DFT results

r2SCAN-L run on monoclinic GaNbNi4 (C2/m), +2% isotropic strain within the (010) plane finished: calculated E_gap = 0.00 eV
DFT (LDA) run on rhombohedral Al2Se6Zn3 (R3) finished: atomic volume = 23.1 Å3/atom
AM05 run on orthorhombic AuH2K (Immm) finished: direction-averaged hole mass mh (harmonic mean) = 0.519 mₑ
HSEsol run on tetragonal magnesium sulphate (I4_1/amd) finished: calculated E_gap = 7.92 eV
RPA@r2SCAN run on ZrRhCuSn (F-43m) finished: formation energy from the elements = -0.62 eV per atom
mBEEF run on tetragonal BaGa2Ge2 (I4/mmm), using the BaSn2Ge2 cell parameters finished: mean density of states in a window of roughly ±0.2 eV centred on EF = 0.581 states/eV per atom
MS-B86bl run on rhombohedral AsGa2In3N4 (R3m), +2.25% strain along [0001], no Poisson relaxation finished: mean density of states in a window of roughly ±0.2 eV centred on EF = 0.037 states/eV per atom
r2SCAN+rVV10 run on 2H-tungsten diselenide finished: softest optical mode frequency at q = 0 (negative if unstable) = 21.81 cm⁻¹, Tr(κL)/3 at 300 K = 40.29 W/m-K, phonon thermal conductivity perpendicular to the c-axis at 300 K = 59.18 W/m-K, lattice thermal conductivity κL along c at 300 K = 2.515 W/m-K, isotopically pure lattice thermal conductivity κ_pure at 300 K, averaged over x, y and z = 43.32 W/m-K; vs measured: thermal conductivity 2.45 W/(m K) (along c, 295 K, time-domain thermoreflectance), thermal conductivity 40 W/(m K) (in the basal plane, 295 K, time-domain thermoreflectance), thermal conductivity 2.2 W/(m K) (along c, 295 K, time-domain thermoreflectance)
HISS run on trigonal Ca2Cu3 (P-3m1) (remark: without LO-TO splitting) finished: highest optical phonon frequency at Γ = 216 cm⁻¹
DFT (LDA) run on tetragonal CaIn5Pt (P4/mmm) finished: formation energy from the elements = -0.47 eV per atom
DFT-r2SCAN run on monoclinic As2BrClSr4 (P2/m), +2% equibiaxial strain in (100), other strain components zero finished: mean NN distance = 3.160 angstrom, shortest Cl–X distance (X in the first shell) = 3.366 angstrom, longest center-to-vertex distance in the Cl coordination polyhedron = 3.367 angstrom
DFT-r2SCAN run on orthorhombic AlAs2B2P (Imm2) finished: softest optical mode frequency at q = 0 (negative if unstable) = 158.4 cm⁻¹, Tr(κL)/3 at 300 K = 102.1 W/m-K, isotopically pure lattice thermal conductivity κ_pure at 300 K, averaged over x, y and z = 103.1 W/m-K